Computed values

We ran DFT-PBEsol on WC-type zirconium monotelluride (+0.8% biaxial strain in the (10-10) plane) and found that its cell volume per atom is 23.5 Å³/atom. Experimentally, unstrained ZrTe (P-6m2) has a volume of 23.63 Å³/atom (diffraction).